When CsAgCl$_{2}$ (P3$_{1}$21) is calculated with r2SCAN+rVV10, the total magnetic moment per atom is 0.00 μB/atom. When WPN$_{3}$ (P31m) is calculated with r2SCAN (remark: the magnetic order is undecided), the site magnetic moment (max.) is 1.23 μB, the μ_0M_s is 0.13 T, the spin polarization ratio at the Fermi energy (absolute value) is 70 % and the energetic preference for ferromagnetism over the lowest-lying alternative ordering is -15 meV per magnetic atom. When NiFeCrO$_{4}$ (Imma) is calculated with PBE, the density ρ is 5.33 g/cc, the E$_{hull}$ (compound itself excluded from the hull) is -16 meV atom⁻¹ and the cohesive energy (E$_{coh}$) is 5.17 eV atom⁻¹. We ran HSE06 on Ti(SeO$_{3}$)$_{2}$ (P2$_{1}$/c) and found that its theoretical E$_{g}$^dir is 4.03 eV. When CsAgFeF6 (P4/nmm) is calculated with r2SCAN+U, the atomic volume is 17.4 A^3/atom. Experimentally, CsAgFeF6 (Pnma) has a volume of 16.27 Å³/atom (diffraction). We ran DD-RSH-CAM on lithium fluorosulfonate (C2/m) and found that its theoretical energy band gap is 11.80 eV. When Tl$_{3}$ScF$_{6}$ (C2/c) is calculated with HSE06, the theoretical energy band gap is 4.81 eV. We ran r2SCAN+rVV10 on Cd3As2 (P42/nmc) and found that its atomic volume is 25.4 A^3/atom. Experiment gives Cd3As2 (I41/acd) a volume of 25.36 Å³/atom (100 K, diffraction). When SrPt(CN)$_{4}$ (I4$_{1}$/a) is calculated with r2SCAN, the formation energy from the elements is -0.24 eV atom⁻¹. When Cu$_{3}$Mo$_{4}$Te$_{8}$Br$_{3}$ (R3) is calculated with r2SCAN, the density ρ is 6.58 g/cc, the E$_{hull}$ (compound itself excluded from the hull) is 69 meV atom⁻¹ and the cohesive energy (E$_{coh}$) is 3.42 eV atom⁻¹. We ran r2SCAN+U on LiCrGeO$_{4}$ (Imma) and found that its energy difference ΔE = E(AFM) − E(FM) with both states in the same structure is -15.6 meV per magnetic atom, its change in ferromagnetic stabilization energy per 1% increase in volume is 2.04 meV per magnetic atom, its local moment size ratio m$_{FM}$/m$_{AFM}$ is 1.01, its relative volume difference between parallel and antiparallel spin alignments (parallel minus antiparallel) is 0.31 %, its relative decrease in the AFM stabilization energy for a 1% volume expansion is 13.1 % and its stabilisation energy of antiparallel over parallel spin order on the same fixed structure is 16 meV per magnetic atom. We ran PBE+U on NiMnO(AsO4) (C2/c) and found that its theoretical energy band gap is 0.93 eV. When ZnThN$_{2}$ (Pna2$_{1}$) is calculated with HSE06, the theoretical E$_{g}$^dir is 1.95 eV. When HfTiMo (Imma) is calculated with PBE, the total magnetic moment per atom is 0.00 μB/atom. When strontium orthosilicate (I4/mmm) is calculated with PBE, the total magnetic moment per atom is 0.00 μB/atom. We ran r2SCAN on EuSbO$_{4}$ (P2$_{1}$/c) and found that its density ρ is 7.34 g/cc, its E$_{hull}$ (compound itself excluded from the hull) is 44 meV atom⁻¹ and its cohesive energy (E$_{coh}$) is 4.97 eV atom⁻¹.